Formula & Symmetry & Case & Functional & Remark & Result & experiment \\
\hline
AlB2-type TiB2 & P6/mmm & - & DFT-LDA & - & density of states within about 0.4 eV of the Fermi level 0.140 states/eV per atom & - \\
Ga2Al3P5 & R3m & (11-20) surface, 3.9 Å film & HSEsol & - & calculated smallest direct gap 2.968 eV & - \\
monoclinic Au$_4$Ag$_4$GaSn & C2 & - & HSE06 hybrid DFT & - & formation energy -0.1 eV/atom & - \\
rhombohedral Mg$_2$CdZn$_2$O$_5$ & R$\bar{3}$m & H$_{i}^{0}$ defect, 40-atom cell & r2SCAN meta-GGA & - & largest shift of a host atom 0.310 Å & - \\
triclinic ZrSn$_3$S$_7$Se & P1 & Se$_{i}^{0}$ defect, 24-atom cell, from the pure elements & DFT-LDA & doubtful: it includes the strain energy of another functional's geometry & formation energy 0.4 eV & - \\
tetragonal Au$_2$AgAl(110) surface & P4/mmm & 6.6 Å film & LDA (VWN) & doubtful: it includes the strain energy of another functional's geometry & surface energy 1.2 J/m2 & - \\
monoclinic MoNbAs$_3$ & C2/m & Ge$_{As}$ defect (next to 3 Mo and 1 Nb), 1 in 18 & rev-vdW-DF2 & - & density of states within about 0.4 eV of the Fermi level 0.480 states/eV per atom & - \\
tetragonal TlHF$_2$(100) surface & I4/mcm & 11.7 Å film & HSE06 hybrid DFT & - & distance between the film's outermost nuclei 10.16 Å; shortest distance between two atoms 1.017 Å & - \\
monoclinic CsVP$_2$S$_7$ & C2 & S$_{P}^{0}$ defect, 33-atom cell & HSE06 hybrid DFT & - & mean outward shift of the defect site's first shell of neighbours 0.116 Å; largest shift of a host atom 0.492 Å & - \\
cubic MnAu$_2$Zn & Fm$\bar{3}$m & - & DFT (PBEsol) & - & density of states within about 0.2 eV of the Fermi level 0.440 states/eV per atom; mean Fermi velocity 7.913 10⁵ m/s; spin polarisation near the Fermi level -31.80 %; largest spin moment on one atom 3.852 μB & - \\
CaNi3CuB & P6/mmm & Ag substituting for Cu, 1 in 6 & r2SCAN+rVV10 & - & substitution energy 0.3 eV & - \\
rhombohedral BaPt$_2$CuGa$_4$(10$\bar{1}$0) surface & R$\bar{3}$m & 4.9 Å film & r2SCAN meta-GGA & doubtful & density of states within about 0.2 eV of the Fermi level 0.379 states/eV per atom & - \\
hexagonal Ti$_3$Sn & - & - & HSE06 hybrid DFT & - & density of states within about 0.4 eV of the Fermi level 0.774 states/eV per atom & - \\
LaScO3 & R3c & - & DFT (PBEsol) & - & calculated band gap 4.2 eV & LaScO3 (Pnma): band gap 6.0 eV (onset of optical conductivity) \\
tetragonal CoIn$_5$(100) surface & I4/mcm & 3.5 Å film & DFT (PBEsol) & - & mean distance to the nearest neighbour 2.532 Å; distance between the film's outermost nuclei 3.050 Å; shortest distance between two atoms 2.512 Å & - \\
monoclinic Li$_2$LaYTe$_4$ & P2/m & Zn$_{Li}$ defect (site 2 of 2), 1 in 8 & r2SCAN meta-GGA & - & lattice constant a 7.554 Å; lattice constant b 4.435 Å; lattice constant c 7.680 Å; mean distance from the doped site to its 6 nearest neighbours 2.967 Å; change in volume per atom -0.677 % & - \\
Hf3Pd5 & P4/mmm & (110) surface, 9.6 Å film & DFT (PBEsol) & - & surface energy 1.7 J/m2 & - \\
trigonal RbGaSbH & P3m1 & - & HSE06 hybrid DFT & - & calculated widest gap near the Fermi level 1.369 eV; calculated gap between filled and empty levels 1.369 eV & - \\
PtNi8 & I4/mmm & (100) surface, 7.5 Å film & r2SCAN meta-GGA & - & calculated band gap 0.0 eV & - \\
cubic ScPtAgZn(110) surface & F$\bar{4}$3m & 4.5 Å film & HSE06 hybrid DFT & - & density of states within about 0.2 eV of the Fermi level 0.497 states/eV per atom & - \\
Ba2TaRuO6 & Fm-3m & Sb substituting for Ta, 1 in 4 & MACE-MPA-0 (machine-learned potential) & - & substitution energy 6.3 eV & - \\
CsK2I2Br & Cmmm & - & r2SCAN+D4 & - & electron effective mass 0.38 m_e & - \\
monoclinic MgY$_2$HfO$_6$ & P2$_1$/c & Va$_{O}^{0}$ defect (site 3 of 3), 40-atom cell & r2SCAN meta-GGA & - & mean outward shift of the defect site's first shell of neighbours 0.018 Å; largest shift of a host atom 0.070 Å & - \\
monoclinic CsPdBr$_3$(110) surface & C2/c & 12.7 Å film & N12 & - & ionization potential 4.9 eV & - \\
rhombohedral Ru$_8$SiGe$_7$ & R3 & - & DFT (PBEsol) & - & transverse speed of sound in a polycrystal 3.020 km/s; elastic Debye temperature 417.4 K & - \\
orthorhombic BaPdZn$_2$(001) surface & Cmcm & 11.3 Å film & r2SCAN meta-GGA & - & work function 3.5 eV & - \\
ThAsS & P4/nmm & (101) surface, 10.7 Å film & r2SCAN+D4 & - & surface energy 1.0 J/m2 & - \\
RbTlI2 & R-3m & - & r2SCAN meta-GGA & - & formation energy -1.4 eV/atom & - \\
Mg3Y3AgCuZn & P-6 & - & HISS & - & density of states within about 0.4 eV of the Fermi level 0.641 states/eV per atom & - \\
Ga6N4PAs & P3m1 & - & r2SCAN meta-GGA & - & lattice constant a 3.421 Å; lattice constant c 17.05 Å & - \\
Ag$_2$In & - & (001)-oriented film, about 12 Å thick ({0001} on the underlying hexagonal axes) & DFT (PBEsol) & - & density of states within about 0.2 eV of the Fermi level 0.288 states/eV per atom & - \\
trigonal Ru$_7$Rh$_2$Pt$_5$ & P3m1 & - & DFT (PBEsol) & - & density of states within about 0.4 eV of the Fermi level 1.177 states/eV per atom & - \\